Relaxed structures from a DFT study of Te on Se's site in PbSe (Fm-3m)

They can include metastable forms and reference structures, such as a clean host or a free molecule. Learned potentials proposed many of the starting structures, and made any amorphous part.

A periodic cell (Pb27Se26Te), relaxed in r2SCAN+rVV10:
54
Lattice="9.2109 0 -9.2109 0 9.2109 -9.2109 9.2109 9.2109 0" pbc="T T T"
Se 9.21 9.211 -15.351
Se 15.363 15.35 -15.35
Te 12.289 12.281 -15.348
Pb 15.351 18.412 -15.349
Se 9.214 6.148 -12.279
Se 6.149 9.21 -12.279
Pb 9.215 9.212 -12.289
Se 12.287 9.214 -12.272
Pb 6.145 12.28 -12.278
Se 9.214 12.286 -12.277
Se 15.361 12.282 -12.278
Pb 18.417 12.283 -12.285
Pb 15.353 15.35 -12.283
Se 12.288 15.354 -12.273
Pb 12.285 18.416 -12.285
Pb 12.28 12.28 -12.19
Se 9.213 3.073 -9.215
Se 6.147 6.142 -9.211
Pb 9.208 6.145 -9.218
Se 12.286 6.142 -9.215
Pb 15.347 6.139 -9.211
Se 3.075 9.212 -9.216
Pb 6.14 9.208 -9.212
Se 9.216 9.212 -9.211
Pb 12.281 9.208 -9.216
Se 15.356 9.213 -9.21
Se 6.147 12.281 -9.21
Pb 9.204 12.285 -9.22
Se 12.282 12.281 -9.178
Pb 15.351 12.283 -9.218
Se 9.216 15.355 -9.21
Pb 12.28 15.355 -9.218
Pb 9.122 3.07 -6.15
Se 6.115 3.07 -6.135
Se 3.077 6.1 -6.139
Pb 6.141 6.141 -6.144
Se 9.211 6.143 -6.139
Pb 12.278 6.229 -6.143
Pb 3.069 9.116 -6.144
Se 6.152 9.213 -6.141
Pb 9.209 9.206 -6.146
Se 12.286 9.247 -6.139
Pb 6.234 12.279 -6.139
Se 9.247 12.282 -6.144
Pb 12.281 12.279 -6.143
Pb 9.205 15.352 -6.148
Se 3.084 3.074 -3.101
Pb 3.072 6.145 -3.073
Se 6.146 6.144 -3.07
Pb 9.214 6.138 -3.079
Pb 6.139 9.21 -3.073
Se 9.215 9.217 -3.068
Pb 3.065 3.072 -0.094
Pb 9.208 9.212 -0.004

A periodic cell (Pb64Se63Te), relaxed in r2SCAN+rVV10:
128
Lattice="-12.2813 0 12.2813 0 12.2813 12.2813 -12.2813 12.2813 0" pbc="T T T"
Pb -3.071 3.071 -0.002
Pb -6.141 6.143 0.001
Se -3.123 3.071 3.072
Pb -0.086 3.069 3.067
Se -6.137 6.139 3.071
Pb -3.074 6.144 3.072
Se -9.209 9.152 3.072
Pb -6.136 9.206 3.071
Pb -9.212 12.19 3.071
Se -12.286 12.279 3.073
Pb -6.14 0.002 6.142
Se -6.139 3.071 6.141
Pb -3.076 3.071 6.145
Pb -12.28 6.143 6.141
Se -9.209 6.14 6.143
Pb -6.138 6.14 6.142
Se -3.068 6.143 6.143
Pb -15.35 9.21 6.147
Se -12.281 9.211 6.143
Pb -9.209 9.207 6.144
Se -6.138 9.21 6.143
Pb -3.068 9.212 6.147
Se -15.35 12.279 6.143
Pb -12.275 12.284 6.137
Se -9.208 12.282 6.15
Pb -6.142 12.283 6.139
Se -12.28 15.353 6.146
Pb -9.209 15.35 6.231
Pb -12.283 3.071 9.21
Se -9.209 3.071 9.158
Pb -6.135 3.07 9.204
Pb -15.351 6.147 9.212
Se -12.281 6.143 9.211
Pb -9.209 6.144 9.207
Se -6.138 6.143 9.212
Pb -3.068 6.146 9.212
Pb -18.415 9.21 9.213
Se -15.351 9.212 9.212
Pb -12.286 9.212 9.211
Se -9.21 9.212 9.212
Pb -6.133 9.212 9.212
Se -3.069 9.21 9.212
Pb -0.004 9.21 9.211
Se -18.419 12.279 9.213
Pb -15.35 12.277 9.213
Se -12.28 12.281 9.211
Pb -9.21 12.278 9.219
Se -6.14 12.281 9.212
Pb -3.07 12.276 9.211
Se -15.349 15.352 9.213
Pb -12.283 15.352 9.222
Pb -6.135 15.352 9.218
Se -12.28 18.423 9.211
Pb -9.209 18.426 9.221
Se -9.209 15.352 9.265
Pb -9.216 3.07 12.195
Se -12.282 3.071 12.28
Se -15.351 6.142 12.282
Pb -12.276 6.135 12.288
Se -9.207 6.142 12.278
Se -18.419 9.21 12.281
Pb -15.352 9.212 12.277
Se -12.281 9.212 12.281
Pb -9.209 9.216 12.279
Se -6.138 9.212 12.281
Pb -3.07 9.211 12.277
Pb -24.557 12.287 12.288
Se -21.488 12.28 12.276
Pb -18.424 12.281 12.286
Se -15.351 12.281 12.283
Pb -12.281 12.285 12.282
Se -9.21 12.282 12.282
Pb -6.139 12.28 12.282
Se -3.07 12.28 12.281
Se -18.417 15.351 12.283
Pb -15.339 15.352 12.278
Se -12.277 15.351 12.284
Pb -9.212 15.352 12.301
Se -6.139 15.352 12.284
Pb -18.424 18.421 12.285
Se -15.351 18.423 12.283
Pb -12.279 18.419 12.282
Se -9.21 18.42 12.282
Se -12.281 21.491 12.281
Pb -9.208 21.487 12.28
Se -12.285 6.143 15.355
Pb -9.212 6.229 15.351
Se -15.35 9.211 15.353
Pb -12.283 9.216 15.353
Pb -6.135 9.216 15.353
Se -9.209 9.266 15.354
Se -18.412 12.282 15.353
Pb -15.342 12.276 15.353
Se -12.279 12.283 15.352
Pb -9.209 12.301 15.353
Se -6.137 12.282 15.353
Pb -3.074 12.278 15.353
Te -21.482 15.357 15.359
Pb -18.333 15.35 15.355
Se -15.299 15.351 15.353
Pb -12.26 15.352 15.35
Se -9.208 15.352 15.354
Pb -6.157 15.351 15.355
Se -18.414 18.421 15.354
Pb -15.341 18.426 15.353
Se -12.279 18.421 15.352
Pb -9.209 18.403 15.352
Se -15.349 21.492 15.352
Pb -12.281 21.487 15.353
Se -12.28 9.211 18.423
Pb -9.21 9.217 18.428
Se -15.35 12.282 18.422
Pb -12.28 12.279 18.422
Se -9.21 12.283 18.424
Se -18.418 15.352 18.425
Pb -15.344 15.352 18.428
Se -12.277 15.352 18.423
Pb -9.206 15.352 18.405
Pb -24.558 18.421 18.419
Se -21.489 18.422 18.43
Pb -18.422 18.42 18.422
Se -15.351 18.422 18.423
Se -18.42 21.493 18.424
Se -12.281 12.28 21.493
Pb -9.209 12.278 21.487
Se -15.35 15.352 21.493
Se -18.42 18.422 21.493
Se -21.491 21.492 21.494

A periodic cell (Pb27Se26Te), relaxed in HSE06:
54
Lattice="9.2109 0 -9.2109 0 9.2109 -9.2109 9.2109 9.2109 0" pbc="T T T"
Se 9.21 9.211 -15.351
Se 15.363 15.35 -15.35
Te 12.289 12.281 -15.348
Pb 15.351 18.412 -15.349
Se 9.214 6.148 -12.279
Se 6.149 9.21 -12.279
Pb 9.215 9.212 -12.289
Se 12.287 9.214 -12.272
Pb 6.145 12.28 -12.278
Se 9.214 12.286 -12.277
Se 15.361 12.282 -12.278
Pb 18.417 12.283 -12.285
Pb 15.353 15.35 -12.283
Se 12.288 15.354 -12.273
Pb 12.285 18.416 -12.285
Pb 12.28 12.28 -12.19
Se 9.213 3.073 -9.215
Se 6.147 6.142 -9.211
Pb 9.208 6.145 -9.218
Se 12.286 6.142 -9.215
Pb 15.347 6.139 -9.211
Se 3.075 9.212 -9.216
Pb 6.14 9.208 -9.212
Se 9.216 9.212 -9.211
Pb 12.281 9.208 -9.216
Se 15.356 9.213 -9.21
Se 6.147 12.281 -9.21
Pb 9.204 12.285 -9.22
Se 12.282 12.281 -9.178
Pb 15.351 12.283 -9.218
Se 9.216 15.355 -9.21
Pb 12.28 15.355 -9.218
Pb 9.122 3.07 -6.15
Se 6.115 3.07 -6.135
Se 3.077 6.1 -6.139
Pb 6.141 6.141 -6.144
Se 9.211 6.143 -6.139
Pb 12.278 6.229 -6.143
Pb 3.069 9.116 -6.144
Se 6.152 9.213 -6.141
Pb 9.209 9.206 -6.146
Se 12.286 9.247 -6.139
Pb 6.234 12.279 -6.139
Se 9.247 12.282 -6.144
Pb 12.281 12.279 -6.143
Pb 9.205 15.352 -6.148
Se 3.084 3.074 -3.101
Pb 3.072 6.145 -3.073
Se 6.146 6.144 -3.07
Pb 9.214 6.138 -3.079
Pb 6.139 9.21 -3.073
Se 9.215 9.217 -3.068
Pb 3.065 3.072 -0.094
Pb 9.208 9.212 -0.004

A periodic cell (Pb27Se26Te), relaxed in DD-RSH-CAM:
54
Lattice="9.2109 0 -9.2109 0 9.2109 -9.2109 9.2109 9.2109 0" pbc="T T T"
Se 9.21 9.211 -15.351
Se 15.363 15.35 -15.35
Te 12.289 12.281 -15.348
Pb 15.351 18.412 -15.349
Se 9.214 6.148 -12.279
Se 6.149 9.21 -12.279
Pb 9.215 9.212 -12.289
Se 12.287 9.214 -12.272
Pb 6.145 12.28 -12.278
Se 9.214 12.286 -12.277
Se 15.361 12.282 -12.278
Pb 18.417 12.283 -12.285
Pb 15.353 15.35 -12.283
Se 12.288 15.354 -12.273
Pb 12.285 18.416 -12.285
Pb 12.28 12.28 -12.19
Se 9.213 3.073 -9.215
Se 6.147 6.142 -9.211
Pb 9.208 6.145 -9.218
Se 12.286 6.142 -9.215
Pb 15.347 6.139 -9.211
Se 3.075 9.212 -9.216
Pb 6.14 9.208 -9.212
Se 9.216 9.212 -9.211
Pb 12.281 9.208 -9.216
Se 15.356 9.213 -9.21
Se 6.147 12.281 -9.21
Pb 9.204 12.285 -9.22
Se 12.282 12.281 -9.178
Pb 15.351 12.283 -9.218
Se 9.216 15.355 -9.21
Pb 12.28 15.355 -9.218
Pb 9.122 3.07 -6.15
Se 6.115 3.07 -6.135
Se 3.077 6.1 -6.139
Pb 6.141 6.141 -6.144
Se 9.211 6.143 -6.139
Pb 12.278 6.229 -6.143
Pb 3.069 9.116 -6.144
Se 6.152 9.213 -6.141
Pb 9.209 9.206 -6.146
Se 12.286 9.247 -6.139
Pb 6.234 12.279 -6.139
Se 9.247 12.282 -6.144
Pb 12.281 12.279 -6.143
Pb 9.205 15.352 -6.148
Se 3.084 3.074 -3.101
Pb 3.072 6.145 -3.073
Se 6.146 6.144 -3.07
Pb 9.214 6.138 -3.079
Pb 6.139 9.21 -3.073
Se 9.215 9.217 -3.068
Pb 3.065 3.072 -0.094
Pb 9.208 9.212 -0.004
